{"formula": "SnPa₂H₄", "sg": "No. 140", "xc": "r²SCAN", "largest site-resolved magnetic moment [μ_B]": 0.73, "net magnetization [T]": 0.33, "Fermi-level spin polarization magnitude [%]": 84, "energy change from FM to the most stable non-FM ordering [meV per magnetic atom]": 34}
{"formula": "Ta2Ni3Ge", "sg": "P63/mmc", "xc": "r²SCAN", "largest site-resolved magnetic moment [μ_B]": 0.59, "net magnetization [T]": 0.44, "Fermi-level spin polarization magnitude [%]": 3, "energy change from FM to the most stable non-FM ordering [meV per magnetic atom]": 31.8}
{"formula": "TaTi₅GeSb", "sg": "No. 25", "xc": "r²SCAN", "largest site-resolved magnetic moment [μ_B]": 0.65, "net magnetization [T]": 0.37, "Fermi-level spin polarization magnitude [%]": 28, "energy change from FM to the most stable non-FM ordering [meV per magnetic atom]": 10.4}
{"formula": "ReO₂", "sg": "No. 60", "xc": "r²SCAN", "largest site-resolved magnetic moment [μ_B]": 0.33, "net magnetization [T]": 0.00, "energy change from FM to the most stable non-FM ordering [meV per magnetic atom]": -25}
{"formula": "Sc₂CN", "sg": "No. 166", "xc": "r²SCAN", "remark": "the magnetic order is undecided", "largest site-resolved magnetic moment [μ_B]": 0.29, "net magnetization [T]": 0.10, "Fermi-level spin polarization magnitude [%]": 1, "energy change from FM to the most stable non-FM ordering [meV per magnetic atom]": 4}
{"formula": "SrBa₃", "sg": "No. 194", "xc": "r²SCAN", "largest site-resolved magnetic moment [μ_B]": 0.01, "net magnetization [T]": 0.00}
{"formula": "VLiK₂Cl₆", "sg": "No. 225", "xc": "r2SCAN+rVV10", "largest site-resolved magnetic moment [μ_B]": 1.72, "net magnetization [T]": 0.00}
{"formula": "VMoFe", "sg": "I4mm", "xc": "r²SCAN", "largest site-resolved magnetic moment [μ_B]": 2.59, "net magnetization [T]": 0.00, "Fermi-level spin polarization magnitude [%]": 0.0, "energy change from FM to the most stable non-FM ordering [meV per magnetic atom]": -31}
{"formula": "MnSmNaO₄", "sg": "No. 107", "xc": "r²SCAN", "remark": "4f moments left out", "largest site-resolved magnetic moment [μ_B]": 2.34, "net magnetization [T]": 0.00, "energy change from FM to the most stable non-FM ordering [meV per magnetic atom]": -11}
{"formula": "Lu₅Ca₂As₅", "sg": "No. 139", "xc": "r²SCAN", "largest site-resolved magnetic moment [μ_B]": 0.03, "net magnetization [T]": 0.02, "Fermi-level spin polarization magnitude [%]": 55}
{"formula": "CdMnCaP₂", "sg": "No. 11", "xc": "r2SCAN+rVV10", "largest site-resolved magnetic moment [μ_B]": 3.92, "net magnetization [T]": 0.00, "energy change from FM to the most stable non-FM ordering [meV per magnetic atom]": -279}
{"formula": "MnRhAs", "sg": "P-62m", "xc": "r²SCAN", "largest site-resolved magnetic moment [μ_B]": 3.94, "net magnetization [T]": 0.00, "Fermi-level spin polarization magnitude [%]": 0.0, "energy change from FM to the most stable non-FM ordering [meV per magnetic atom]": -15, "lab value": "ordered moment 3.55 μB (for Mn, roughly, at 6 K, by neutron diffraction)"}
{"formula": "GdIrH2", "sg": "Cmcm", "xc": "r²SCAN", "remark": "the magnetic order is undecided", "largest site-resolved magnetic moment [μ_B]": 6.89, "net magnetization [T]": 0.00, "Fermi-level spin polarization magnitude [%]": 0.0, "energy change from FM to the most stable non-FM ordering [meV per magnetic atom]": -4}
{"formula": "NiK₂S₂", "sg": "No. 72", "xc": "r2SCAN+rVV10", "largest site-resolved magnetic moment [μ_B]": 1.31, "net magnetization [T]": 0.00}
{"formula": "MnLi₃Br₅", "sg": "No. 1", "xc": "r2SCAN+U", "remark": "the magnetic order is undecided", "largest site-resolved magnetic moment [μ_B]": 4.44, "net magnetization [T]": 0.23, "energy change from FM to the most stable non-FM ordering [meV per magnetic atom]": 0.0}
{"formula": "Fe3CuN", "sg": "Pm-3m", "xc": "r²SCAN", "largest site-resolved magnetic moment [μ_B]": 2.51, "net magnetization [T]": 1.72, "Fermi-level spin polarization magnitude [%]": 74, "energy change from FM to the most stable non-FM ordering [meV per magnetic atom]": 21.4, "lab value": "Fe3CuN (antiperovskite, Pm-3m): saturation magnetisation 0.504 T (300 K, 80 nm thick polycrystalline film; value depends on thickness)"}
{"formula": "NiSr₆Ge", "sg": "No. 156", "xc": "r²SCAN", "largest site-resolved magnetic moment [μ_B]": 0.10, "net magnetization [T]": 0.02}
{"formula": "TiAl3-type Pt₃V", "xc": "r²SCAN", "largest site-resolved magnetic moment [μ_B]": 1.36, "net magnetization [T]": 0.00, "Fermi-level spin polarization magnitude [%]": 0.0, "energy change from FM to the most stable non-FM ordering [meV per magnetic atom]": -21, "lab value": "saturation moment per atom 0.025 μB (4.2 K, high-field magnetization to 150 kOe); Pt3V (phase not stated): ordered moment 1 μB (for V, 1.7 K, atomically ordered)"}
{"formula": "AlGaCo₂", "sg": "No. 225", "xc": "r²SCAN", "largest site-resolved magnetic moment [μ_B]": 0.69, "net magnetization [T]": 0.00, "Fermi-level spin polarization magnitude [%]": 0.0, "energy change from FM to the most stable non-FM ordering [meV per magnetic atom]": -33}
{"formula": "Ti₂Y₂Si₂H", "sg": "No. 139", "xc": "r2SCAN+rVV10", "largest site-resolved magnetic moment [μ_B]": 0.25, "net magnetization [T]": 0.19, "Fermi-level spin polarization magnitude [%]": 21, "energy change from FM to the most stable non-FM ordering [meV per magnetic atom]": 11}
{"formula": "Y4PtTe3", "sg": "Pm-3m", "xc": "r²SCAN", "largest site-resolved magnetic moment [μ_B]": 0.15, "net magnetization [T]": 0.07, "Fermi-level spin polarization magnitude [%]": 23, "energy change from FM to the most stable non-FM ordering [meV per magnetic atom]": 12}
{"formula": "LuTe", "sg": "P-6m2", "xc": "r2SCAN+rVV10", "largest site-resolved magnetic moment [μ_B]": 0.28, "net magnetization [T]": 0.17, "Fermi-level spin polarization magnitude [%]": 31}
{"formula": "scheelite CrHoO₄", "xc": "r²SCAN", "remark": "4f moments left out; the magnetic order is undecided", "largest site-resolved magnetic moment [μ_B]": 0.78, "net magnetization [T]": 0.17, "energy change from FM to the most stable non-FM ordering [meV per magnetic atom]": 1}
{"formula": "SnMnCs₂Cl₆", "sg": "No. 123", "xc": "r2SCAN+rVV10", "largest site-resolved magnetic moment [μ_B]": 4.36, "net magnetization [T]": 0.00, "energy change from FM to the most stable non-FM ordering [meV per magnetic atom]": -33}
{"formula": "ZnPd₂Fe₃", "sg": "No. 164", "xc": "GGA-PBE", "largest site-resolved magnetic moment [μ_B]": 2.94, "net magnetization [T]": 1.25, "Fermi-level spin polarization magnitude [%]": 59, "energy change from FM to the most stable non-FM ordering [meV per magnetic atom]": 20}
{"formula": "Ti2Mn3NiC", "sg": "P4/mmm", "xc": "r²SCAN", "largest site-resolved magnetic moment [μ_B]": 2.45, "net magnetization [T]": 0.68, "Fermi-level spin polarization magnitude [%]": 58, "energy change from FM to the most stable non-FM ordering [meV per magnetic atom]": 21}
{"formula": "CrCuF₄", "sg": "No. 65", "xc": "r2SCAN+U", "largest site-resolved magnetic moment [μ_B]": 2.55, "net magnetization [T]": 0.48, "energy change from FM to the most stable non-FM ordering [meV per magnetic atom]": 6}
{"formula": "NiBaTe₂", "sg": "No. 129", "xc": "r2SCAN+rVV10", "largest site-resolved magnetic moment [μ_B]": 0.24, "net magnetization [T]": 0.03, "Fermi-level spin polarization magnitude [%]": 21, "energy change from FM to the most stable non-FM ordering [meV per magnetic atom]": 4.6}
{"formula": "EuBaS₆", "sg": "No. 81", "xc": "r²SCAN", "remark": "the magnetic order is undecided", "largest site-resolved magnetic moment [μ_B]": 6.85, "net magnetization [T]": 0.44, "energy change from FM to the most stable non-FM ordering [meV per magnetic atom]": 1}
{"formula": "NiCrB₃", "sg": "No. 63", "xc": "r²SCAN", "largest site-resolved magnetic moment [μ_B]": 1.75, "net magnetization [T]": 0.00, "Fermi-level spin polarization magnitude [%]": 0.0, "energy change from FM to the most stable non-FM ordering [meV per magnetic atom]": -80.7}
{"formula": "ZrSb", "sg": "No. 63", "xc": "r²SCAN", "remark": "the magnetic order is undecided", "largest site-resolved magnetic moment [μ_B]": 0.08, "net magnetization [T]": 0.03, "Fermi-level spin polarization magnitude [%]": 28, "energy change from FM to the most stable non-FM ordering [meV per magnetic atom]": 0.0}
{"formula": "UB₂C", "sg": "No. 166", "xc": "r²SCAN", "largest site-resolved magnetic moment [μ_B]": 1.74, "Fermi-level spin polarization magnitude [%]": 6, "energy change from FM to the most stable non-FM ordering [meV per magnetic atom]": -35}